Computed values

Sr2RuSnO6 (strontium ruthenium tin oxide) in I4/m (+1.6% biaxial strain in the (001) plane) was studied in DFT-PBE, where its magnetization M equals 0.20 Bohr magnetons per atom.
HfZrN2 (hafnium zirconium nitride) in P-6m2 was studied in DFT (LDA), where its calculated band gap equals 0.00 eV.
AlPO4 in I-4 (+2.4% uniaxial strain along [110], other dimensions held) was studied in MACE-MPA-0 (machine-learned potential), where its elastic strain energy equals 1.395 meV/atom and its axial stress under uniaxial loading (tensile positive) equals 1.147 GPa.
Within DFT-r2SCAN, sigma-Ni2P2O7 in P21/c is found to have a magnetization M of 0.00 Bohr magnetons per atom.
C15 Pd2Ca was studied in AM05, where its cell volume per atom equals 18.3 Å3/atom.
Ga2AsSb in Pmm2 (-2% biaxial strain in the (001) plane) was studied in CHGNet 0.3.0 (machine-learned potential), where its cell volume per atom equals 26.4 Å3/atom.
As measured, unstrained BiAgCs2Cl6 (Fm-3m) has a volume of 31.43 Å³/atom (293 K, diffraction). Within CHGNet 0.3.0 (machine-learned potential), elpasolite BiAgCs2Cl6 (-2.4% biaxial strain in the (111) plane) is found to have a cell volume per atom of 32.4 Å3/atom.
W4Ti in R-3m was studied in DFT-PBE (remark: doubtful: it includes the strain energy of another functional's geometry), where its enthalpy of formation equals -0.08 eV/atom.
Ti4Si3Ge in P2/m was studied in DFT-PBEsol, where its lowest optical phonon frequency at Γ (imaginary shown as negative) equals 95.52 cm-1.
Within DFT-PBE, marcasite FeS2 in Pnnm (+1.6% uniaxial strain along [001]) (remark: doubtful) is found to have a direction-averaged hole mass mh (harmonic mean) of 1.534 m0.
CdHg4S5 (cadmium mercury sulfide) in I-4m2 (+4.5% uniaxial strain along [110]) was studied in Stillinger-Weber (force field), where its elastic strain energy equals 8.965 meV/atom and its axial stress under uniaxial loading (tensile positive) equals 2.613 GPa.
Within PET-OMAD-S (machine-learned potential), the W-Mo compound WMo2 in P-3m1 (-2.4% uniaxial strain along [0001]) is found to have a lowest optical phonon frequency at Γ (imaginary shown as negative) of 167.8 cm-1.
Within DFT-PBEsol, TaFeGe (tantalum iron germanide) in P-62m is found to have a cell volume per atom of 13.7 Å3/atom.
KCa4AsO3 in P-6m2 (-2% biaxial strain in the (10-10) plane) was studied in MACE-MPA-0 (machine-learned potential), where its elastic strain energy equals 3.354 meV/atom and its average in-plane stress (σxx + σyy)/2 (tensile > 0) equals -1.164 GPa.
InGaAl4N6 (indium gallium aluminum nitride) in Cm (-1% biaxial strain in the (010) plane) was studied in DFT-PBE, where its distance from In to its farthest first-shell neighbor equals 2.146 Å and its strain perpendicular to the (010) plane equals 0.667 %.
Within DFT-PBE, Ti3Mo3Si5 (titanium molybdenum silicide) in Cm (at 6 GPa) is found to have a density of electronic states g(E) within roughly 0.4 eV on either side of the Fermi level of 0.646 states/eV per atom.
Within DFT-PBEsol, rock-salt CdTe is found to have a density of electronic states g(E) within roughly 0.2 eV on either side of the Fermi level of 0.449 states/eV per atom and a Fermi velocity averaged over the Fermi surface of 5.568 10⁵ m/s.
Within DFT-PBE, InGaAlP3 (indium gallium aluminum phosphide) in Cm (-4.5% uniaxial strain along [010]) is found to have a distance from P to its farthest first-shell neighbor of 2.570 Å and a mean lateral strain ε_lat of 1.066 %.
As measured, In0.5Ga0.5N (alloy, wurtzite, P63mc) has a band gap of 1.75 eV (film, 295 K, optical absorption). Within revPBE, InGaN2 (indium gallium nitride) in P3m1 (-1% uniaxial strain along [11-20]) is found to have a calculated direct gap Eg,dir of 0.369 eV.
GaAs (gallium arsenide) in P63mc (on the lattice of InAs) was studied in r2SCAN+D3(BJ)-ATM, where its lowest optical phonon frequency at Γ (imaginary shown as negative) equals 66.50 cm-1.
CdIn2SnSb4 (cadmium indium tin antimonide) in Cm (+1.5% biaxial strain in the (001) plane, other dimensions held) was studied in PET-OMAD-S (machine-learned potential), where its elastic strain energy equals 4.871 meV/atom and its average in-plane stress (σxx + σyy)/2 (tensile > 0) equals 1.408 GPa.
As measured, unstrained BaTiO3 (tetragonal, P4mm) has a smallest direct gap of 3.13 eV (single crystal, 298 K, from k^2 extrapolation, optical absorption edge). tetragonal BaTiO3 in P4mm (+2% biaxial strain in the (001) plane) was studied in GW (G0W0 from PBE), where its calculated direct gap Eg,dir equals 3.347 eV.
Within DFT (LDA), GaAl2N3 (gallium aluminum nitride) in C222 (at 7.5 GPa) is found to have an electron effective mass of 0.37 m0.
Within DFT-PBE, Sn2Cd2S3Te in Pmmm (at 4 GPa) is found to have a cell volume per atom of 23.3 Å3/atom.
Ba2InTaO6 (barium indium tantalum oxide) in P4/mmm was studied in DFT-PBEsol, where its elastic stiffness constant C33 equals 235.1 GPa, its elastic stiffness constant C44 equals 74.24 GPa, its Poisson's ratio from the Hill-averaged bulk and shear moduli equals 0.261, its longitudinal sound velocity vl (polycrystalline) equals 5.850 km/s, its speed of sound (shear waves, polycrystal) equals 3.329 km/s and its ΘD (elastic) equals 454.5 K.
In2TeS in Ima2 (at 3 GPa) was studied in DFT-PBEsol, where its cell volume per atom equals 25.4 Å3/atom.
Experiment gives GeO2 (P3221) a volume of 13.53 Å³/atom (diffraction). hexagonal GeO2 was studied in SevenNet-0 (machine-learned potential), where its cell volume per atom equals 14.3 Å3/atom.
A 2D form of Sn4SSeTe2 was studied in rev-vdW-DF2 (remark: doubtful), where its electron affinity (EA) equals 3.90 eV.
K5AgSe3 (potassium silver selenide) in P-62m (-0.75% biaxial strain in the (0001) plane) was studied in HSE06@PBE, where its calculated direct gap Eg,dir equals 2.001 eV.
ZnMnSeTe in R-3m (spins ferromagnetic) was studied in DFT-PBEsol, where its magnetization M equals 1.09 Bohr magnetons per atom.
Within PET-OMAD-S (machine-learned potential), CdHgS2 (cadmium mercury sulfide) in R3m (remark: without LO-TO splitting) is found to have a highest-frequency Γ mode without LO–TO splitting of 290 cm-1.
the Co-Ni-Cu compound CoNi2Cu in P2/m (-1.6% uniaxial strain along [010]) was studied in DFT-PBEsol, where its distance from Ni to its farthest first-shell neighbor equals 2.483 Å and its mean lateral strain ε_lat equals 0.453 %.